Computed values

PET-OMat-S (machine-learned potential) gives AuAgBa2P2 (P-6m2) (remark: without LO-TO splitting) a highest optical phonon frequency at Γ of 203 1/cm.
GGA-PBEsol predicts that AlB2-type ZrB2 (P6/mmm) (remark: without LO-TO splitting) has a highest optical phonon frequency at Γ of 788 1/cm.
PET-OMat-S (machine-learned potential) predicts that CuPdRhZr (Pmmm) (cell parameters taken from ZrRhPdAu) (remark: without LO-TO splitting) has a highest optical phonon frequency at Γ of 174 1/cm.
HISS gives SnFr2Cl4 (I4/mmm) (remark: without LO-TO splitting) a highest optical phonon frequency at Γ of 188 1/cm.
HSE06 hybrid DFT predicts that Cd2Cs2SPo2 (C2/m) (+1% uniaxial strain parallel to [001]) (remark: without LO-TO splitting) has a highest optical phonon frequency at Γ of 310 1/cm.
HSE06 hybrid DFT predicts that PtNb2 (I4/mcm) (remark: without LO-TO splitting) has a highest optical phonon frequency at Γ of 274 1/cm.
PET-OMat-S (machine-learned potential) predicts that Ga4P3As (Pmm2) (remark: without LO-TO splitting) has a highest optical phonon frequency at Γ of 361 1/cm.
HSE06+D3 gives Ga3Zn3Te2SeI3 (P31m) (cell parameters taken from Hg3Ga3Te2SeI3) (remark: without LO-TO splitting) a highest optical phonon frequency at Γ of 280 1/cm.
GGA-PBEsol predicts that PtAg5 (Cmmm) (remark: without LO-TO splitting) has a highest optical phonon frequency at Γ of 184 1/cm.
PET-OMAD-S (machine-learned potential) predicts that PbMg3Se4 (I-42m) (remark: without LO-TO splitting) has a highest optical phonon frequency at Γ of 287 1/cm.
r2SCAN meta-GGA predicts that B2 CoSi (+4.5% [001]/[110] shear strain) (remark: without LO-TO splitting) has a highest optical phonon frequency at Γ of 339 1/cm. In experiments on unstrained CoSi (P213), the highest zone-centre phonon is 420 cm⁻¹ (single crystal, infrared reflectivity).
GGA-PBEsol predicts that RhCoScSi2 (I-4m2) (remark: without LO-TO splitting) has a highest optical phonon frequency at Γ of 509 1/cm.
rVV10 gives ScLuSe2BrCl (Pmm2) (remark: without LO-TO splitting) a highest optical phonon frequency at Γ of 279 1/cm.
AM05 gives CrSi2 (Fddd) (remark: without LO-TO splitting) a highest optical phonon frequency at Γ of 524 1/cm. When CrSi2 (P6422) is measured, the highest zone-centre phonon is 456 cm⁻¹ (single crystal, 295 K, circularly polarised Raman).
GGA-PBEsol predicts that Sr2LiNa3O4 (Cm) ((100) in-plane biaxial strain of +2%) (remark: without LO-TO splitting) has a highest optical phonon frequency at Γ of 450 1/cm.
GFN1-xTB (tight binding) gives SiGe4C (P3m1) (external pressure of 3 GPa) (remark: without LO-TO splitting) a highest optical phonon frequency at Γ of 541 1/cm.